TaSiC2 in #186 by GGA-PBE → density of states within about 0.4 eV of the Fermi level 0.335 states/eV per atom
Sn2GeSiO8 in #10 by GGA-PBE (remark: doubtful: the cell and its end members may not have kept one structure) → energy of mixing from Ge3SiO8 and Sn3SiO8 in the P2/m structure 25.31 meV/atom
BaSrSnTiO6 in #216 by HSEsol → calculated band gap 4.38 eV
GeSi5 in #44, (010) slab, H-terminated 5.8 Å slab by GGA-PBEsol → distance between the film's outermost nuclei other than H 3.876 Å, shortest distance between two atoms other than H 2.344 Å
CrFeN2 in #156, S_{N} defect (next to 1 Cr and 3 Fe), x_S = 25% by GGA-PBE → density of states within about 0.4 eV of the Fermi level 0.697 states/eV per atom, spin polarisation near the Fermi level -13.77 %, net spin moment of the cell 3.962 μB, largest spin moment on one atom 1.636 μB
moncheite (platinum ditelluride), (11-20) slab, film 8.1 angstroms in thickness by GGA-PBE → work function 4.88 eV; vs experimental value: PtTe2 (1T, P-3m1): work function 4.65 eV (single crystal, (001) face, ultraviolet photoelectron spectroscopy)
ZrWC in #156, (11-20) slab, film 4.7 angstroms in thickness by r²SCAN (remark: doubtful: it includes the strain energy of another functional's geometry) → surface energy 2.69 J/m2
B2 RuAl in Pm-3m, (110) surface, 4.2 Å film by GGA-PBEsol → surface energy 2.68 J/m2